First-principles data

We ran DFT (PBEsol) on the tetragonal MnAlSi(001) surface (P4/nmm) (17.1 Å film) and found that its surface energy per unit area is 1.80 J/m^2.
We ran DFT (PBEsol) on the neutral gold vacancy (VAu) (next to 8 Au and 4 Zn) in triclinic Au5Ag4Zn4 (P-1) (26-atom cell, from the pure elements) and found that its ΔEf is 0.65 eV.
We ran r2SCAN meta-GGA on Cd substituting for Li in LiBa2AgP2 (P-6m2) (1 in 4) and found that its a is 4.489 Å, its c-axis lattice parameter is 9.003 Å, its average distance from the dopant site to its 3 nearest neighbors is 2.631 Å and its volumetric strain based on volume per atom is 1.067 %.
We ran MACE-MPA-0 (machine-learned potential) on the neutral oxygen vacancy (VO) in cubic Sr3InO (Pm-3m) (40-atom cell, from the pure elements) and found that its ΔEf is 5.93 eV.
When BaScIrO6 (P312) is calculated with r2SCAN meta-GGA, the a is 5.341 Å, the c-axis lattice parameter is 5.678 Å, the crystal density is 5.569 g/cm3, the average distance from each atom to its closest neighbor is 2.007 Å and the minimum nearest-neighbour distance is 1.898 Å.
We ran PBE0-1/3 on tin at the sulfur position (SnS) in 2H-WS2 (1 in 16) (remark: doubtful) and found that its calculated maximum gap around the Fermi energy is 1.317 eV. Measurements on undoped WS2 (2H, P63/mmc) find a band gap of 1.35 eV.
When an isolated sheet of hexagonal ZrSe2 (P6_3mc) (3 layers) is calculated with r2SCAN+rVV10, the hole effective mass mh* harmonically averaged over directions is 0.203 m_0.
We ran DFT-LDA on a sheet of Sn2PtS6 (R-3) (2 layers) and found that its ionization energy is 6.74 eV.
When tetragonal BaZn2AlSn (I4mm) is calculated with HSE06 hybrid DFT, the calculated bandgap is 0.00 eV.
We ran HSE06+D3(BJ) on tetragonal Cu2VS4 (P-42m) (remark: doubtful: it includes the strain energy of another functional's geometry) and found that its formation energy per atom is -0.51 eV per atom.
When neutral rhodium on the niobium site (RhNb) in tetragonal NbRhPtPd (I-4m2) (32-atom cell, from the pure elements) is calculated with PET-OMat-S (machine-learned potential), the ΔEf is 2.00 eV.
When a neutral native hydrogen interstitial (H_{i}) in tetragonal FrNaH2 (P4/nmm) (32-atom cell, from the pure elements) is calculated with DFT (PBEsol) (remark: doubtful: the cell's symmetry or starting geometry may have kept it from a lower structure), the ΔEf is 2.06 eV.
We ran DFT (PBEsol) on orthorhombic Ta5Co (Cmmm) and found that its electronic density of states near the Fermi level (within about 0.2 eV) is 0.893 states/eV per atom.
We ran DFT (PBEsol) on a (10-10) film of CdSe (about 11 Å thick) and found that its a is 4.308 Å, its lattice parameter b is 7.030 Å, its average distance from each atom to its closest neighbor is 2.590 Å and its vertical distance between the top and bottom atoms is 9.237 Å.
When a sheet of Ge2ZrF8 (C2/m) (2 layers) is calculated with rVV10, the ionization energy is 7.28 eV.
We ran r2SCAN meta-GGA on the tetragonal Ti4CuBi2(101) surface (I4/mcm) (4.4 Å film) and found that its WF is 4.20 eV.